{"compound": "AgNb₅", "space_group": "Cmmm", "system": "uniaxial [100] strain of +1.5%", "method": "PBEsol", "remark": "without LO-TO splitting", "highest optical phonon frequency at Γ [cm⁻¹]": 228}
{"compound": "TlNb₈", "space_group": "Fmmm", "method": "PBEsol", "remark": "without LO-TO splitting", "highest optical phonon frequency at Γ [cm⁻¹]": 225}
{"compound": "GaZnRbBr₆", "space_group": "P312", "method": "PET-OMAD-S (machine-learned potential)", "remark": "without LO-TO splitting", "highest optical phonon frequency at Γ [cm⁻¹]": 212}
{"compound": "PbPdF₆", "space_group": "R-3", "method": "r2SCAN", "remark": "without LO-TO splitting", "highest optical phonon frequency at Γ [cm⁻¹]": 560}
{"compound": "CsCl-type CoSi", "experimental value": "CoSi (B20 cubic, P213): highest zone-centre phonon 423.4 cm⁻¹ (single crystal, 40 K, inelastic neutron scattering)", "method": "PBEsol", "remark": "without LO-TO splitting", "highest optical phonon frequency at Γ [cm⁻¹]": 283}
{"compound": "W₂TaC₂", "space_group": "Immm", "method": "r2SCAN", "remark": "without LO-TO splitting", "highest optical phonon frequency at Γ [cm⁻¹]": 704}
{"compound": "HfZrS₃Te", "space_group": "P3m1", "system": "(0001) in-plane biaxial strain of +1%", "method": "rVV10", "remark": "without LO-TO splitting", "highest optical phonon frequency at Γ [cm⁻¹]": 304}
{"compound": "Pb₅Si₃", "space_group": "Cm", "system": "same cell size and shape as Sn₅Si₃", "method": "PET-OMAD-S (machine-learned potential)", "remark": "without LO-TO splitting", "highest optical phonon frequency at Γ [cm⁻¹]": 337}
{"compound": "GdKTe₂", "space_group": "R-3m", "system": "uniaxial [0001] strain of +0.8%", "method": "HSE06", "remark": "without LO-TO splitting", "highest optical phonon frequency at Γ [cm⁻¹]": 150}
{"compound": "Ti2Zn", "space_group": "P63/mmc", "method": "MACE-MPA-0 (machine-learned potential)", "remark": "without LO-TO splitting", "highest optical phonon frequency at Γ [cm⁻¹]": 223}
{"compound": "InZn₂NO₂", "space_group": "Cmc2₁", "method": "r2SCAN", "remark": "without LO-TO splitting", "highest optical phonon frequency at Γ [cm⁻¹]": 598}
{"compound": "perovskite ScGdO₃", "system": "uniaxial [001] strain of -3%", "experimental value": "unstrained ScGdO3 (Pnma): highest zone-centre phonon 669 cm⁻¹ (single crystal, polarized Raman scattering at room temperature)", "method": "HISS", "remark": "without LO-TO splitting", "highest optical phonon frequency at Γ [cm⁻¹]": 698}
{"compound": "Cd2HgS2Te", "space_group": "P3m1", "method": "r2SCAN", "remark": "without LO-TO splitting", "highest optical phonon frequency at Γ [cm⁻¹]": 286}
{"compound": "stannite Cu2ZnGeSe4", "space_group": "I-42m", "system": "-1% biaxial strain in the (001) plane", "method": "MACE-MPA-0 (machine-learned potential)", "remark": "without LO-TO splitting", "highest optical phonon frequency at Γ [cm⁻¹]": 245}
{"compound": "PbSnSeS", "space_group": "Pmm2", "method": "BEEF-vdW", "remark": "without LO-TO splitting", "highest optical phonon frequency at Γ [cm⁻¹]": 192}
{"compound": "Al₄ScAs₅", "space_group": "I-4", "method": "MACE-MPA-0 (machine-learned potential)", "remark": "without LO-TO splitting", "highest optical phonon frequency at Γ [cm⁻¹]": 310}